Computed values

## SrCaMg4Cu4 (space group P-1)
PET-OMat-S (machine-learned potential) results
minimum optical phonon frequency ω$_{min}$ at the Γ point (imaginary modes negative): 60.49 1/cm

## RuNiCo$_{6}$ (space group Pmm2, orthorhombic)
PBEsol+DMFT results
largest paramagnetic-state d-shell local moment at long times: 0.754 μB
largest instantaneous d-shell moment m$_{inst}$: 1.615 μB
mass enhancement factor: 1.964

## YPd (space group Cmcm, orthorhombic), on the lattice of YCu
DFT-HSE06 results
polycrystalline transverse sound velocity: 2.068 km/s
Debye temperature Θ$_{D}$ from the average sound velocity: 246.8 K

## Sc$_{6}$AlGaN$_{8}$ (space group C2, monoclinic)
PET-OMAD-S (machine-learned potential) results
G$_{H}$: 141.1 GPa
Young's modulus E in the Hill approximation: 345.2 GPa
Poisson's ratio (Voigt–Reuss–Hill average): 0.224
speed of sound (longitudinal, polycrystalline): 9.199 km/s
polycrystalline transverse sound velocity: 5.489 km/s
Debye temperature Θ$_{D}$ from the average sound velocity: 823.2 K

## Sr$_{3}$TiFe$_{2}$O$_{9}$ (space group P4/mmm, tetragonal), -0.8% uniaxial strain along [110]
DFT-r2SCAN results
net magnetic moment μ: 0.53 μB/atom

## LaAuCu2 (space group Cmcm)
SevenNet-l3i5 (machine-learned potential) results
G$_{H}$: 20.83 GPa
Young's modulus E in the Hill approximation: 58.01 GPa
energy relative to the Amm2 phase: -12.58 meV per atom
Poisson's ratio (Voigt–Reuss–Hill average): 0.393
speed of sound (longitudinal, polycrystalline): 3.466 km/s
polycrystalline transverse sound velocity: 1.456 km/s

## Cr$_{2}$VNb$_{2}$N$_{5}$ (space group P$\bar{1}$, triclinic), P-1 order
HISS results
calculated E$_{g}$: 0.00 eV

## Pb$_{2}$Mg$_{6}$Se$_{4}$Te$_{3}$S (space group Fmm2, orthorhombic), -1% biaxial strain in the (001) plane
CHGNet 0.3.0 (machine-learned potential) results
average volume per atom: 31.7 Å³ per atom

## In$_{2}$MnHf$_{2}$S$_{6}$ (space group C2/m, monoclinic)
DFT-PBEsol results
average volume per atom: 22.6 Å³ per atom

## NiAg$_{2}$Mn$_{2}$O$_{6}$ (space group R3, rhombohedral), at 4 GPa
rMS-RPBEl results
net magnetic moment μ: 0.18 μB/atom

## TiAu2Zn (space group P4/mmm), on the lattice of TiAu2Al
DFT-PBEsol results
minimum optical phonon frequency ω$_{min}$ at the Γ point (imaginary modes negative): 69.08 1/cm

## Sr$_{3}$Ta$_{2}$TiO$_{9}$ (space group P$\bar{3}$m1, trigonal)
DFT-PBEsol results
second-order elastic constant C$_{33}$: 287.6 GPa
second-order elastic constant C$_{44}$: 119.2 GPa
Poisson's ratio (Voigt–Reuss–Hill average): 0.280
speed of sound (longitudinal, polycrystalline): 6.642 km/s
polycrystalline transverse sound velocity: 3.670 km/s
Debye temperature Θ$_{D}$ from the average sound velocity: 523.1 K

## Ag (silver) (space group Fm$\bar{3}$m, cubic), +0.75% biaxial strain in the (111) plane
DFT (LDA) results
remark: doubtful: the k-mesh, or the interpolation on it, may be too coarse
average volume per atom: 16.5 Å³ per atom
measured: unstrained Ag (Fm-3m): volume 16.87 Å³/atom (diffraction)

## LaZrSbO$_{6}$ (space group P312, trigonal)
DFT-r2SCAN results
remark: doubtful
reciprocal of the direction-averaged inverse hole effective mass: 2.134 m_0

## Ga$_{4}$Se$_{3}$S (space group P6$_{3}$mc, hexagonal), at 4.5 GPa
rev-vdW-DF2 results
calculated lowest direct band-gap energy E$_{dir}$: 0.959 eV

## ScAl$_{4}$N$_{5}$ (space group Immm, orthorhombic), -1.2% biaxial strain in the (001) plane
DFT-r2SCAN results
average volume per atom: 8.8 Å³ per atom

## SrCu$_{3}$Ge$_{4}$O$_{12}$ (space group Im$\bar{3}$, cubic), +1% biaxial strain in the (001) plane
DFT-r2SCAN results
largest single-site spin moment (m$_{max}$): 0.664 μB
total energy per atom referenced to zero strain: 2.436 meV per atom
average in-plane stress (tensile positive): 4.442 GPa

## NbMoAl$_{6}$ (space group P4/mmm, tetragonal)
OFR2 results
remark: doubtful: it includes the strain energy of another functional's geometry
formation energy from the elements: -0.36 eV/atom

## Ga$_{3}$AlPAs$_{3}$ (space group Pmm2, orthorhombic), +3% uniaxial strain along [100], other dimensions held
DFT-HSE06 results
calculated lowest direct band-gap energy E$_{dir}$: 1.662 eV
total energy per atom referenced to zero strain: 8.589 meV per atom
uniaxial stress (tension positive): 4.157 GPa

## AlB2-type niobium diboride, +2.4% biaxial strain in the (10-10) plane
DFT (LDA) results
average volume per atom: 9.3 Å³ per atom

## NbAg3Zn2 (space group P4/mmm), on the lattice of NbPd3Zn2
BEEF-vdW results
density of electronic states g(E) within roughly 0.2 eV on either side of the Fermi level: 0.514 states/eV per atom

## CsRbPtC$_{2}$ (space group P3m1, trigonal)
DFT (LDA) results
formation energy from the elements: -0.03 eV/atom

## BaAgBiTe3 (space group P21/m)
DFT-r2SCAN results
calculated E$_{g}$: 0.93 eV

## In6AlN3As4 (space group R3m)
DFT-r2SCAN results
average volume per atom: 17.6 Å³ per atom

## ThRhAs (space group P4/nmm)
DFT-PBEsol results
reflectivity at 589 nm: 59.19 %
real refractive index (589 nm): 2.869
optical constant k at λ = 589 nm: 3.626
real refractive index (193 nm): 1.295
optical constant k at λ = 193 nm: 2.305

## Co$_{7}$Ir (space group P$\bar{6}$m2, hexagonal)
DFT-r2SCAN results
net magnetic moment μ: 1.64 μB/atom

## Ag2Sb2MnSe6 (space group C2/c)
MACE-MPA-0 (machine-learned potential) results
formation energy from the elements: -0.25 eV/atom

## C$_{6}$H$_{6}$In$_{2}$F$_{2}$O$_{4}$ (space group P$\bar{1}$, triclinic)
r2SCAN+D3(BJ)-ATM results
remark: doubtful
reciprocal of the direction-averaged inverse hole effective mass: 3.516 m_0

## Fe$_{2}$Sb$_{3}$ (space group R$\bar{3}$c, rhombohedral), -0.75% biaxial strain in the (0001) plane
DFT-PBEsol results
net magnetic moment μ: 0.18 μB/atom

## HfPtO$_{4}$ (space group C2/m, monoclinic)
rev-vdW-DF2 results
calculated lowest direct band-gap energy E$_{dir}$: 1.623 eV

## In$_{3}$Ga$_{2}$As$_{5}$ (space group I$\bar{4}$m2, tetragonal)
DFT-PBEsol results
average volume per atom: 26.0 Å³ per atom

## Mg$_{7}$S$_{2}$Se$_{2}$Te$_{3}$ (space group R3m, rhombohedral)
DFT-PBEsol results
average volume per atom: 27.9 Å³ per atom